Simulation summary

Task: estimate the r2SCAN result for monoclinic In3BP3As (Cm) (remark: without LO-TO splitting).
Answer: highest-frequency Γ mode without LO–TO splitting 677 cm^-1

Task: estimate the MACE-MPA-0 (machine-learned potential) result for trigonal PtHgS2 (P3m1) (remark: doubtful: it relaxed to a cell whose proportions differ from the given one's by over 8%; without LO-TO splitting).
Answer: highest-frequency Γ mode without LO–TO splitting 327 cm^-1

Q: What does PBEsol give for rhombohedral GaAl3BAs5 (R3m) (+0.75% (0001) biaxial strain) (remark: without LO-TO splitting)?
A: The highest-frequency Γ mode without LO–TO splitting is 622 cm^-1.

Task: estimate the r2SCAN result for tetragonal Au2AgNiIn2 (P-4m2) (remark: without LO-TO splitting).
Answer: highest-frequency Γ mode without LO–TO splitting 172 cm^-1

Q: What does PBEsol give for cubic MgZrPdAg (F-43m) (remark: without LO-TO splitting)?
A: The highest-frequency Γ mode without LO–TO splitting is 251 cm^-1.

Task: estimate the HSE06 result for VWAuPt (Pmmm) (remark: without LO-TO splitting).
Answer: highest-frequency Γ mode without LO–TO splitting 228 cm^-1

Task: estimate the PBEsol result for orthorhombic SiO2 (Pnma) (remark: without LO-TO splitting).
Answer: highest-frequency Γ mode without LO–TO splitting 989 cm^-1
Experiment gives SiO2 (P42/mnm) a highest zone-centre phonon of 966.2 cm⁻¹ (Raman).

Task: estimate the PBEsol result for orthorhombic Y2NiCu (Amm2) (remark: without LO-TO splitting).
Answer: highest-frequency Γ mode without LO–TO splitting 189 cm^-1